Computed values

According to PET-OMAD-S (machine-learned potential), BaPbW2O8 in I-4 has a volume of 16 Å^3/atom. In experiments on KTaO3 (Pm-3m) at ambient pressure, the volume is 12.69 Å³/atom (298 K, diffraction). At the LDA level, KTaO3 in Pm-3m (at 2 GPa) shows a volume of 12 Å^3/atom. At the PET-OMat-S (machine-learned potential) level, NiAgIn2 in Fm-3m shows a volume of 18 Å^3/atom. Measurements on LaH2 (Fm-3m) at ambient pressure find a volume of 15.09 Å³/atom (diffraction). According to r²SCAN, fluorite-type LaH2 in Fm-3m (at 5 GPa) has a volume of 14 Å^3/atom. Experiment gives unstrained PbTe (Fm-3m) a volume of 29.18 Å³/atom (diffraction). According to GGA-PBE, rock salt PbTe in Fm-3m (+0.5% isotropic strain within the (001) plane) has a volume of 36 Å^3/atom. According to GGA-PBE, trigonal Y2O2S has a volume of 17 Å^3/atom. At the SevenNet-l3i5+D3(BJ) (machine-learned potential) level, GaSb (uniaxial [001] strain of +3%) shows a volume of 28 Å^3/atom. Measurements on NbO (Pm-3m) find a volume of 12.44 Å³/atom (diffraction). According to GGA-PBEsol, NbO in Pm-3m has a volume of 12 Å^3/atom. In the lab, GaN (P63mc) shows a volume of 11.52 Å³/atom (diffraction). At the GGA-PBEsol level, GaN shows a volume of 11 Å^3/atom. Experimentally, unstrained SiS2 (Ibam) has a volume of 24.96 Å³/atom (diffraction). At the LDA level, orthorhombic SiS2 (uniaxial [100] strain of +3.6%) shows a volume of 23 Å^3/atom. In experiments on CaZn2P2 (P-3m1), the volume is 19.31 Å³/atom (diffraction). At the PET-OMAD-S (machine-learned potential) level, CaZn2P2 in P-3m1 shows a volume of 19 Å^3/atom. In experiments on LaIr2 (Fd-3m), the volume is 18.92 Å³/atom (diffraction). According to PET-OMAD-S (machine-learned potential), C15 LaIr2 has a volume of 19 Å^3/atom. At the PET-OMAD-S (machine-learned potential) level, ZnHgS2 in P-4m2 shows a volume of 22 Å^3/atom. At the GGA-PBEsol level, Al3PN2 in Cmc21 shows a volume of 13 Å^3/atom. According to PET-OMAD-S (machine-learned potential), cubic antiperovskite MgCNi3 has a volume of 11 Å^3/atom. At the GGA-PBE level, Li5Mg3 in Cmmm shows a volume of 20 Å^3/atom. When unstrained LaIrSi3 (I4mm) is measured, the volume is 18.04 Å³/atom (diffraction). According to GGA-PBE, LaIrSi3 in I4mm (-1% isotropic strain within the (001) plane) has a volume of 18 Å^3/atom. In experiments on unstrained LaC2 (I4/mmm), the volume is 16.95 Å³/atom (diffraction). At the WC level, tetragonal LaC2 in I4/mmm (+2.4% biaxial strain in the (001) plane) shows a volume of 17 Å^3/atom. At the GGA-PBEsol level, InAl2As3 in Imm2 shows a volume of 25 Å^3/atom. At the r2SCAN+D3(BJ) level, TlLi2Sb in Fm-3m shows a volume of 21 Å^3/atom. At the PET-MAD-S 1.6 (machine-learned potential) level, La3Cd2Hg in P-3m1 shows a volume of 30 Å^3/atom. At the r2SCAN+rVV10 level, ScInN2 in R3m shows a volume of 15 Å^3/atom. According to LDA, O3-type NaCoO2 (+0.5% isotropic strain within the (0001) plane) has a volume of 9 Å^3/atom. According to GGA-PBEsol, ScAlN2 in R-3m (-1.6% isotropic strain within the (0001) plane) has a volume of 9 Å^3/atom. At the GGA-PBEsol level, GaAl2N3 in I-4m2 shows a volume of 11 Å^3/atom. According to PET-OMat-S (machine-learned potential), Al4Sb3P in P-43m has a volume of 28 Å^3/atom. In experiments on unstrained SnO2 (P42/mnm), the volume is 11.92 Å³/atom (diffraction). According to r2SCAN+D3(BJ), rutile SnO2 in P42/mnm (-4.5% isotropic strain within the (001) plane) has a volume of 11 Å^3/atom. According to GGA-PBEsol, D022 TiAl3 (uniaxial [110] strain of +2%) has a volume of 16 Å^3/atom. As measured, CeO2 (Fm-3m) has a volume of 13.20 Å³/atom (diffraction). According to MS2, fluorite CeO2 has a volume of 13 Å^3/atom. Experiment gives Au2S (Pn-3m) a volume of 21.09 Å³/atom (diffraction). According to GGA-PBEsol, Au2S in Pn-3m has a volume of 24 Å^3/atom. When ScP (Fm-3m) is measured, the volume is 18.74 Å³/atom (diffraction). At the PET-OMAD-S (machine-learned potential) level, NaCl-type ScP shows a volume of 18 Å^3/atom. Measurements on Sb (R-3m) find a volume of 30.21 Å³/atom (299 K, diffraction). According to vdW-DF-cx, A7 Sb has a volume of 31 Å^3/atom.